{"compound": "calcium boride (CaB6)", "space_group": "Pm-3m, #221", "method": "PBE0", "K_0 [GPa]": 156, "observed": "bulk modulus = 170 GPa (powder, synchrotron XRD in a diamond anvil cell at room temperature)"}
{"compound": "Zr2InC MAX phase", "space_group": "P63/mmc, #194", "method": "HSE06", "K_0 [GPa]": 129, "observed": "bulk modulus = 127 GPa (211 MAX phase, hexagonal, powder, high-pressure XRD in DAC)"}
{"compound": "goslarite (ZnSO4·7H2O)", "method": "SCAN", "K_0 [GPa]": 28}
{"compound": "manganese(II) metasilicate clinopyroxene", "method": "revPBE+D3", "remark": "D3 may have made this false", "K_0 [GPa]": 76, "observed": "bulk modulus = 102 GPa (clinopyroxene P21/c)"}
{"compound": "apatite pentacalcium fluoride triphosphate", "method": "RPBE, Reuss's bound, as under hydrostatic pressure", "K_0 [GPa]": 65, "observed": "bulk modulus = 98 GPa (fluorapatite)"}
{"compound": "fcc copper", "method": "r2SCAN, Reuss's bound at 300 K", "K_0 [GPa]": 153, "observed": "bulk modulus = 140 GPa (cold-drawn)"}
{"compound": "strontianite (strontium carbonate)", "method": "r2SCAN, Reuss's bound at 300 K", "K_0 [GPa]": 57, "observed": "bulk modulus = 62 GPa (powder, high-pressure X-ray diffraction)"}
{"compound": "szomolnokite (FeSO4·H2O)", "space_group": "C2/c", "method": "revPBE, Reuss's bound, as under hydrostatic pressure", "K_0 [GPa]": 36, "observed": "bulk modulus = 45 GPa (high-pressure diffraction)"}
{"compound": "wulfenite (PbMoO4)", "space_group": "I41/a", "method": "revPBE", "K_0 [GPa]": 56, "observed": "bulk modulus = 70.71 GPa (298 K, adiabatic, Hill average from single-crystal elastic constants, ultrasonic pulse)"}
{"compound": "zinc-blende cadmium monosulfide", "space_group": "F-43m, #216", "method": "HSE06+D3", "K_0 [GPa]": 66, "observed": "CdS (hexagonal, P63mc): bulk modulus = 59 GPa (polycrystal, 293 K)"}
{"compound": "quartz-type gallium(III) arsenate", "method": "AM05", "K_0 [GPa]": 33}
{"compound": "Cu12Sb4S13", "space_group": "I-43m", "method": "BLYP", "K_0 [GPa]": 47, "observed": "bulk modulus = 56.4 GPa (cubic tetrahedrite, low-pressure region, synchrotron X-ray diffraction in diamond anvil cell)"}